Computed values

## O3-lithium cobalt oxide, +2.4% strain applied along the [1-100] axis
DFT (PBEsol) results
atomic volume: 8.0 A^3/atom
experiment: unstrained LiCoO2 (R-3m): volume 8.06 Å³/atom (diffraction)

## Al<sub>6</sub>ZnSiN<sub>8</sub> (P-42m)
PET-MAD-S 1.6 (machine-learned potential) results
atomic volume: 10.4 A^3/atom

## ScS (P6<sub>3</sub>/mmc)
r2SCAN-L results
atomic volume: 17.9 A^3/atom
experiment: ScS (Fm-3m): volume 17.23 Å³/atom (diffraction)

## Sn<sub>3</sub>Pb<sub>7</sub> (C2/m), +2% biaxial strain in the (001) plane
PET-OMAD-S (machine-learned potential) results
atomic volume: 29.3 A^3/atom

## ZrPd2Al (Immm)
PET-OMAD-S (machine-learned potential) results
atomic volume: 16.3 A^3/atom

## ordered Sc<sub>0.6</sub>Al<sub>0.4</sub>N (C2/m)
r2SCAN meta-GGA results
atomic volume: 10.2 A^3/atom

## Ag<sub>2</sub>Cu<sub>3</sub>Ni (P-3m1), -1% uniaxial strain along [0001]
optB88-vdW results
atomic volume: 13.8 A^3/atom

## PtMo (P-6m2)
PET-MAD-S 1.6 (machine-learned potential) results
atomic volume: 15.3 A^3/atom

## InCsBr<sub>2</sub> (R-3m), +0.75% biaxial strain in the (0001) plane
mBEEF results
atomic volume: 44.5 A^3/atom

## ZrAg5O3 (P31m)
AM05 results
atomic volume: 15.1 A^3/atom

## ZnGeO<sub>3</sub> (Amm2), +3% uniaxial strain along [010]
r2SCAN meta-GGA results
atomic volume: 14.4 A^3/atom

## SnSc<sub>3</sub>O (Pm-3m)
MACE-MPA-0 (machine-learned potential) results
atomic volume: 18.2 A^3/atom

## beta-SrGeP<sub>2</sub>O<sub>8</sub>
r2SCAN+D3(BJ) results
atomic volume: 12.0 A^3/atom
experiment: SrGeP2O8 (C2/c): volume 12.17 Å³/atom (293 K, diffraction)

## Y4AlGaN6 (C2/m)
optB88-vdW results
atomic volume: 13.2 A^3/atom

## ordered Mg<sub>0.25</sub>Cd<sub>0.75</sub>S<sub>0.5</sub>Se<sub>0.5</sub> (R3m), at 6 GPa
PET-OMat-S (machine-learned potential) results
atomic volume: 24.6 A^3/atom

## TeSe<sub>3</sub>O (P1)
r2SCAN+D3(BJ)-ATM results
atomic volume: 26.1 A^3/atom

## Ba2CN2Br2 (C2/m)
SevenNet-0+D3(BJ) (machine-learned potential) results
atomic volume: 26.8 A^3/atom

## Ag<sub>3</sub>Cs<sub>3</sub>P<sub>2</sub> (R-3m)
r2SCAN meta-GGA results
atomic volume: 31.9 A^3/atom

## Hf2InC MAX phase (P63/mmc)
HSE06 hybrid DFT results
atomic volume: 17.6 A^3/atom

## L12 Mn<sub>3</sub>Ge
SCAN+rVV10 results
atomic volume: 13.0 A^3/atom

## ordered ZnS<sub>0.25</sub>Se<sub>0.5</sub>Te<sub>0.25</sub> (Pmm2)
r2SCAN meta-GGA results
atomic volume: 23.3 A^3/atom

## InNa<sub>2</sub>SbBr<sub>6</sub> (R3)
DFT-LDA results
atomic volume: 29.7 A^3/atom

## BaCuZnAl (R3m)
HSE06 hybrid DFT results
atomic volume: 24.7 A^3/atom

## ordered Cs<sub>0.5</sub>Rb<sub>0.5</sub>HCl<sub>2</sub> (I422)
DFT (PBEsol) results
atomic volume: 27.6 A^3/atom

## Tl<sub>2</sub>SBr<sub>3</sub>Cl<sub>3</sub> (Fmm2)
LC-ωPBE results
atomic volume: 28.6 A^3/atom

## NiHfGe (Pnma)
PET-MAD-S 1.6 (machine-learned potential) results
atomic volume: 15.1 A^3/atom

## B11 TiAu (P4/nmm), +1.6% uniaxial strain along [001]
rMS-RPBEl results
atomic volume: 16.8 A^3/atom
experiment: unstrained TiAu (Pm-3m): volume 17.23 Å³/atom (diffraction)

## Ag<sub>2</sub>PdY<sub>3</sub> (P4/mmm)
DFT (PBEsol) results
atomic volume: 22.2 A^3/atom

## Ba2MgIn3 (Cm), at 2 GPa
r2SCAN+D3(BJ)-ATM results
atomic volume: 30.8 A^3/atom

## Ag<sub>2</sub>ZnPt (P4mm)
r2SCAN+SOC results
atomic volume: 15.7 A^3/atom

## HfTi2V6Mn3 (Immm)
HSEsol results
atomic volume: 13.1 A^3/atom

## Pt<sub>2</sub>CoSc<sub>3</sub> (P4/mmm)
DFT (PBEsol) results
atomic volume: 16.4 A^3/atom